ZnRu2O6 (zinc ruthenium oxide) (P42/mnm), neutral O-site vacancy, O-rich; r²SCAN; defect formation enthalpy ΔHf: 2.54 eV
B2 yttrium antimonide, NSP calculation; r²SCAN; average volume per atom: 27.5 Å^3/atom [experiment: YSb (Fm-3m): volume = 29.28 Å³/atom (diffraction)]
Ga2TeS2 (Cc); r²SCAN; average volume per atom: 25.0 Å^3/atom
ZrCu2Cd intermetallic (Fm-3m), (1 1 0) slab; r²SCAN; E_surf: 1.68 J/m2
LiDy2Ir2 intermetallic (Immm), (0 0 1) slab; r²SCAN; work function Φ: 2.57 eV
HfNi15Ge4 (P4/mmm); r²SCAN; E_form: -0.28 eV atom⁻¹
CaZrGeO5 (P-1); HSE06; calculated smallest direct band-gap energy Eg,dir: 5.69 eV; calculated band gap with SOC: 5.69 eV; mass per unit volume: 4.42 g/cm3; signed distance to the hull of all other phases (positive above): 5 meV atom⁻¹
Co36O37 (cobalt oxide) (P3m1); r²SCAN+U; net spin moment: 1.45 Bohr magnetons per atom
Hf2TcRu intermetallic (Fm-3m), NSP calculation; r²SCAN; mass per unit volume: 13.62 g/cm3; energy of cohesion: 7.02 eV atom⁻¹; DOS at the Fermi level: 0.537 per eV per atom
InSe3 (indium selenide) (P1); DD-r²SCANH with spin-orbit coupling; calculated band gap: 1.54 eV
Mg3Ir4Sn (Im-3m); r²SCAN; compression modulus: 181 GPa
CF-type monocalcium aluminate; HSE06; calculated smallest direct band-gap energy Eg,dir: 6.76 eV; mass per unit volume: 4.00 g/cm3; signed distance to the hull of all other phases (positive above): 45 meV atom⁻¹ [experiment: CaAl2O4 (P21/c): density = 2.98 g/cm³]